DFT results

Crystal	Symmetry	Case	Functional	Remark	Result	expt.
zinc-blende CdTe	F-43m	(110) surface	HSE06, as a correction to r2SCAN+rVV10	-	IP_HSE06 5.74 eV; electron affinity χ calculated with HSE06 4.16 eV	ionisation energy 5.8 eV ((110) face); CdTe (F-43m): electron affinity 4.28 eV
trigonal Li<sub>2</sub>SnF<sub>6</sub> (lithium hexafluorostannate)	P-31m, trigonal	(10-10) facet, against: Si	HSE06, as a correction to r2SCAN+rVV10	-	IP_HSE06 10.57 eV; electron affinity χ calculated with HSE06 2.72 eV	-
calcite-type InBO3	R-3c	(10-14) surface, atoms: relaxed in HSE06, against: InP	HSE06, as a correction to r2SCAN+rVV10	-	IP_HSE06 8.49 eV; electron affinity χ calculated with HSE06 3.70 eV	-
tetragonal LiGaTe<sub>2</sub> (lithium gallium telluride)	P-4m2, tetragonal	(112) facet	HSE06, as a correction to r2SCAN+rVV10	about 1.6 eV less on a face of like energy	IP_HSE06 5.78 eV; electron affinity χ calculated with HSE06 4.27 eV	-
monoclinic Bi<sub>2</sub>O(SeO<sub>3</sub>)(SeO<sub>4</sub>)	P2<sub>1</sub>/c, monoclinic	(001) facet	HSE06, as a correction to r2SCAN+rVV10	-	IP_HSE06 9.43 eV; electron affinity χ calculated with HSE06 5.26 eV	-
Na2SrBi3ReO13	P-3	(0001) surface	HSE06, as a correction to r2SCAN+rVV10	-	IP_HSE06 9.70 eV; EA (HSE06, most stable surface) 7.01 eV	-
monoclinic CsYTiNbO<sub>6</sub>F(100)	P2<sub>1</sub>, monoclinic	-	HSE06, as a correction to r2SCAN	-	IP_HSE06 7.97 eV; electron affinity χ calculated with HSE06 3.11 eV	-
monoclinic Tl<sub>2</sub>Nb<sub>4</sub>O<sub>11</sub> (thallium niobium oxide)	C2, monoclinic	(100) facet, against: water	HSE06, as a correction to r2SCAN+rVV10	-	IP_HSE06 6.40 eV; electron affinity χ calculated with HSE06 3.41 eV	-